Calculated properties

1. LaCu2MnFeTc3O12 in #1: r2SCAN+U+rVV10 volume 10.8 Å³ per atom
2. Ag2Nb2S5 in P21/m: r2SCAN+rVV10 density 5.48 g/cm³, energy above competing phases 24 meV/atom, cohesive energy 4.77 eV/atom, states at Fermi level 0.08 per eV per atom
3. LaRuSiO5 in #14, no spin: r2SCAN meta-GGA density 5.81 g/cm³, cohesive energy 6.19 eV/atom
4. α-CF4 in #15: DD-RSH-CAM calculated excess of the least direct gap over the band gap by DD-RSH-CAM 0.05 eV
5. Zr3C in #62: r2SCAN meta-GGA density 6.20 g/cm³, energy above competing phases 90 meV/atom, cohesive energy 6.64 eV/atom, states at Fermi level 0.72 per eV per atom
6. ThCu5Sb3 in #6: r2SCAN+rVV10 formation energy -0.28 eV per atom
7. Ba2PtSiO6 in #62: r2SCAN meta-GGA formation energy -2.44 eV per atom
8. DyVO4 in #36: HSE06 hybrid DFT (remark: 4f levels left out) calculated band gap 3.32 eV; vs experiment: DyVO4 (I41/amd): optical gap = 3.72 eV (roughly, at an unstated temperature, by diffuse reflectance, on a polycrystal)
9. VO2(B) in C2/m: r2SCAN meta-GGA swelling on filling with Li 2.5 %, mean voltage on filling with Li 2.22 V, mean binding energy of Li in the voids 2.22 eV, Li atoms taken up per formula unit 0.25, energy above rivals once filled with Li 38 meV per atom
10. Ba3MgTe4 in #194: r2SCAN meta-GGA calculated least direct gap 2.07 eV
11. AlTaO4 in #88: r2SCAN meta-GGA density 7.86 g/cm³, energy above competing phases 58 meV/atom, cohesive energy 6.97 eV/atom; vs experiment: AlTaO4 (alumotantite, Pbcn): density = 7.47 g/cm³
12. VCr2Cu in #129: r2SCAN meta-GGA largest atomic moment 2.49 μB, magnetisation 0.00 T, size of the spin polarisation at Fermi level 0.00 %
13. MnGe2 in #140: r2SCAN meta-GGA bulk modulus 88 GPa
14. NaBaGeTaO6 in #216: r2SCAN meta-GGA bulk modulus 197 GPa
15. GeVO4 in #65: r2SCAN meta-GGA shear modulus 146 GPa, Young's modulus 368 GPa
16. CuMg2NiO4 in #140: r2SCAN+U largest atomic moment 1.65 μB, magnetisation 0.00 T, lead of parallel spins over the best other order -123.9 meV per magnetic atom
17. CaB2TeO6 in #9: r2SCAN meta-GGA formation energy -2.29 eV per atom
18. MnRh2O5H in #194: r2SCAN meta-GGA gain of a non-collinear order over the lowest collinear one 19.5 meV per magnetic atom, gain of a non-collinear order with the crystal held 23.6 meV per magnetic atom, gain of a non-coplanar order over the lowest flat or collinear one 0.0 meV per magnetic atom, gain of the lowest order found, collinear or not, over the try's own 19.5 meV per magnetic atom, angle between the nearest spins that lie on no one line 120 °, net moment per magnetic atom with spins free to turn 0.00 μB
19. NbReCo in #74: r2SCAN meta-GGA formation energy -0.15 eV per atom
20. alpha-ThSi2-type LaSi2: r2SCAN meta-GGA bulk modulus 82 GPa
21. GaAl2MoTe6 in #13: r2SCAN+rVV10 (remark: the magnetic order is undecided) largest atomic moment 1.69 μB, magnetisation 0.00 T, size of the spin polarisation at Fermi level 0.00 %
22. ZrMoN2 in #194: r2SCAN meta-GGA shear modulus 126 GPa, Young's modulus 330 GPa
23. ordered Sc0.75In0.25N in #194: r2SCAN meta-GGA formation energy -1.52 eV per atom
24. TaNb2 in #139, (001) surface plane: r2SCAN meta-GGA surface energy 2.42 J/m²